First-principles data

| formula | space group | system | method | mean atomic volume [Å3/atom] | expt. |
|---|---|---|---|---|---|
| ordered In0.5Ga0.5S0.25Se0.75 | P3m1 | (0001)-plane biaxial strain: -0.5% | DFT (LDA) | 25.0 | - |
| SnHg3Se3Te | P4mm | - | rev-vdW-DF2 | 25.8 | - |
| Pb3HfSn2S9 | Cmmm | - | PET-OMat-S (machine-learned potential) | 26.0 | - |
| ordered Hf0.25Zr0.75O2 | Amm2 | (001)-plane biaxial strain: -1% | DFT-r2SCAN | 11.0 | - |
| ordered ZnSn0.5Ge0.5N2 | Pc | - | PET-OMat-S (machine-learned potential) | 12.8 | - |
| InGa5P6 | Cm | - | GFN1-xTB (tight binding) | 22.9 | - |
| Au2CuSn3 | P6_3/mcm | (0001)-plane biaxial strain: +3% | PET-MAD-S 1.6 (machine-learned potential) | 22.4 | - |
| HfTiNbN3 | P-3m1 | -1.5% [0001] uniaxial strain | DFT-PBEsol | 10.4 | - |
| ordered Ge0.25Si0.75 | Cm | +0.5% [100] uniaxial strain | DFT-PBEsol | 20.8 | - |
| MoNbSe4 | P-6m2 | at 6 GPa | PBE+D3(BJ) | 18.6 | - |
| ordered Mg0.5Zn0.5GeO3 | R3 | -1.2% [11-20] uniaxial strain | DFT-PBEsol | 9.8 | - |
| MoAs | I4_1md | - | PET-OMAD-S (machine-learned potential) | 15.9 | - |
| Nb2CuCo | P4/mmm | -1% uniaxial strain along [110] | MACE-MPA-0 (machine-learned potential) | 14.8 | - |
| Ta3Mo3C2N | P3 | - | SevenNet-l3i5 (machine-learned potential) | 13.2 | - |
| BaPbNb2O6 | P4mm | (001)-plane biaxial strain: +2% | CHGNet 0.3.0 (machine-learned potential) | 14.5 | - |
| B2 ScAl | - | (001)-plane biaxial strain: +1.2% | DFT-PBE | 19.4 | - |
| Pd3Bi2Se2 | C2/m | +2% biaxial strain in the (010) plane | MACE-MPA-0 (machine-learned potential) | 23.1 | - |
| AlGa3P4 | P-43m | -2.4% biaxial strain in the (001) plane | DFT-r2SCAN | 20.0 | - |
| GeSi5 | P3m1 | - | DFT-r2SCAN | 20.5 | - |
| ordered Mg0.5Zn0.5O | R-3m | R-3m site ordering, fraction of unlike pairs = 50% | DFT-PBE | 9.9 | - |
| Tl3MnReO8 | Cm | - | PBE+U | 18.9 | - |
| Cr2CN | R-3m | alternating spin-up and spin-down (0001) planes | DFT-PBE | 8.8 | - |
| ordered In0.5Ga0.5P | P3m1 | - | DFT-PBEsol | 22.7 | - |
| zinc-blende AlSb | - | +0.8% [110] uniaxial strain | PBE+D3(BJ) | 29.3 | unstrained AlSb (F-43m): volume 28.86 Å³/atom (diffraction) |